Simulation summary

Calculations on Rb2TeBr4I2 [C2/m] with PBEsol (remark: without LO-TO splitting) yield a top optical phonon of 189 cm-1.
With r2SCAN, we obtain for TaMoRu₃Ir₃ [P6̄m2] a density of 16.68 g/cm³, a mean distance to the nearest neighbour of 2.706 Å, a lattice constant a of 5.498 Å, a lattice constant c of 4.400 Å and a mean distance from the Ir site to its 12 nearest neighbours of 2.731 Å.
With rev-vdW-DF2, we obtain for Ga₂Al₂As₃Sb [C2] (-3% biaxial strain parallel to (001)) a theoretical smallest direct gap of 0.662 eV.
Calculations on K₂GaAlO₄ [P2/m] with PBEsol yield a bulk modulus of 124 GPa.
In the lab, Li2PtGa (F-43m) shows a volume of 13.97 Å³/atom (diffraction). With PET-OMAD-S (machine-learned potential), we obtain for Li₂PtGa [F4̄3m] a volume of 13.4 Å³/atom.
With HSE12, we obtain for Y6InBiO2 [Fm-3m] a volume of 21.7 Å³/atom.
Experiment gives SnO2 (P42/mnm) a volume of 11.92 Å³/atom (diffraction). Calculations on SnO₂ [P2₁] with HISS (remark: doubtful) yield a volume of 24.2 Å³/atom.
With HSE06, we obtain for WF₃ [C2/m] ((001)-plane biaxial strain: +2.4%, cell clamped out of plane) a theoretical band gap of 1.11 eV.